DFT results

With r2SCAN+SOC, we obtain for Ru3Ga2Al [Cmmm] a density of states within about 0.2 eV of the Fermi level of 0.810 states/eV per atom. Calculations on a neutral As vacancy (site 4 of 4) in orthorhombic In$_{4}$Al$_{3}$As$_{4}$Sb$_{3}$ [Imm2] (28-site supercell, all Δμ = 0 relative to the elemental phases) with DFT-r2SCAN yield a formation energy of 2.98 eV. Calculations on a Sb atom occupying a Sn lattice site (site 3 of 5) in triclinic CdSn$_{5}$O$_{6}$ [P1] (sublattice concentration 1/15) with HSE06+D3(BJ) (remark: doubtful: the cell may not be fully relaxed) yield a calculated widest gap near the Fermi level of 0.529 eV. With DFT-r2SCAN, we obtain for tetragonal FeNi$_{2}$S$_{4}$ [I4$_{1}$/amd] a lattice constant a of 6.598 Å and a lattice constant c of 9.331 Å. Calculations on the (100) surface plane of tetragonal ordered Cd$_{0.8}$Zn$_{0.2}$Te [I-4] (15.2 Å thick) with DFT-PBEsol yield a calculated band gap of 0.90 eV. Experimentally, bulk Cd0.8Zn0.2Te (alloy, F-43m) has a band gap of 1.57 eV (300 K, optical transmission cut-on). Calculations on the (11-20) surface plane of trigonal TaWMo$_{2}$C$_{4}$ [P3m1] (4.4 Å thick) with DFT-HSE06 yield a calculated band gap of 0.00 eV. With DFT-r2SCAN, we obtain for a Mg atom occupying a Li lattice site in layered LiNbO$_{2}$ (sublattice concentration 1/8) a lattice constant a of 2.901 Å, a lattice constant c of 10.49 Å, a mean distance from the doped site to its 6 nearest neighbours of 2.068 Å and a change in volume per atom of 0.620 %. With DFT-HSE06, we obtain for the (100) surface plane of tetragonal MgTi$_{2}$Ir$_{2}$ [P4/mbm] (11.1 Å thick) a work function of 3.93 eV. Calculations on hexagonal Hf$_{2}$CBi [P6$_{3}$/mmc] with SevenNet-0 (machine-learned potential) yield an elastic constant C44 of 35.95 GPa, a Poisson's ratio (Hill average) of 0.324, a longitudinal speed of sound in a polycrystal of 3.722 km/s, a transverse speed of sound in a polycrystal of 1.898 km/s and an elastic Debye temperature of 240.5 K. Calculations on B8P2As2Bi3Sb [Pm] with DFT-PBEsol (remark: doubtful: the gap is so narrow that the bands may be crossed or inverted) yield a calculated band gap of 0.14 eV. Calculations on the (100) surface plane of monoclinic Y$_{2}$RhSn [P2$_{1}$/m] (11.6 Å thick) with DFT-r2SCAN yield a density of states within about 0.2 eV of the Fermi level of 0.681 states/eV per atom. With BEEF-vdW, we obtain for rhombohedral CoNi$_{2}$Au$_{6}$Ga$_{6}$ [R3] (remark: doubtful: it includes the strain energy of another functional's geometry) a formation energy of -0.07 eV per atom. Calculations on K2HfF6 [P-62m] with rSCAN yield a mean electron effective mass of 0.66 electron masses. Calculations on the (110) surface of Rb2AgRhCl6 [Fm-3m] (14.0 Å film) with vdW-DF (remark: doubtful: it includes the strain energy of another functional's geometry) yield a surface energy of 0.37 J/m². With PBEsol+DMFT, we obtain for Ruddlesden-Popper Sr$_{3}$Mn$_{2}$O$_{7}$ (remark: not the ground state) a largest lasting moment of a d shell in the paramagnet of 2.929 μB and a largest instantaneous moment of a d shell of 3.137 μB. With r2SCAN+rVV10, we obtain for a 2D slab of monoclinic CoTeBr [C2/m] (N = 5 layers) a cleavage energy of 0.32 J/m².